formula & space group & case & functional & remark & result & observed \\
\hline
alpha-Ga4GeO8 & C2/m & - & GGA-PBEsol & - & formation energy -1.93 eV/atom & - \\
rock-salt ScBi & Fm-3m & - & GGA-PBEsol & - & average volume per atom 26.2 Å³/atom & - \\
CuZnS2 & P3m1 & +2% (0001) biaxial strain & GGA-PBEsol & - & DOS near EF (about ±0.2 eV) 0.483 states/eV per atom; average Fermi velocity 3.855 10⁵ m/s; strain energy 6.677 meV/atom; mean in-plane stress σ∥ (positive = tensile) 2.891 GPa & - \\
ordered Hf0.2Zr0.8Se2 & I4/m & - & GGA-PBEsol & - & formation energy -1.03 eV/atom & - \\
double perovskite BYNO & - & - & GGA-PBEsol & - & calculated Eg (direct) 2.917 eV & band gap 3.8 eV (powder, diffuse reflectance) \\
bismuth oxyiodide (BiOI) & - & two-dimensional crystal, +3% uniaxial strain along the shortest lattice vector, other dimensions fixed & LDA & - & calculated Eg (direct) 1.673 eV & - \\
CdZnAsBr & R3m & - & PBE+D3(BJ) & - & calculated energy band gap 0.00 eV & - \\
NbV & Cmmm & +1.5% [100]/[001] shear strain & GGA-PBEsol & without LO-TO splitting & highest phonon wavenumber at q = 0 (without LO–TO splitting) 228 1/cm & - \\
PtFe2 & P-3m1 & - & GGA-PBE & - & average volume per atom 13.6 Å³/atom & - \\
ordered Ta0.5Nb0.5MoC & P3m1 & P3m1 site ordering, fraction of unlike pairs = 30% & LDA & - & formation energy -0.39 eV/atom & - \\
LaTiGa4 & P6/mmm & - & GGA-PBEsol & doubtful & DOS near EF (about ±0.2 eV) 0.589 states/eV per atom & - \\
ZrTiS2Se2 & - & sheet, +1% uniaxial strain along a shortest lattice vector & PET-OMat-S (machine-learned potential) & - & strain energy 0.731 meV/atom; in-plane uniaxial stress (+ tensile, − compressive) 0.618 N/m & - \\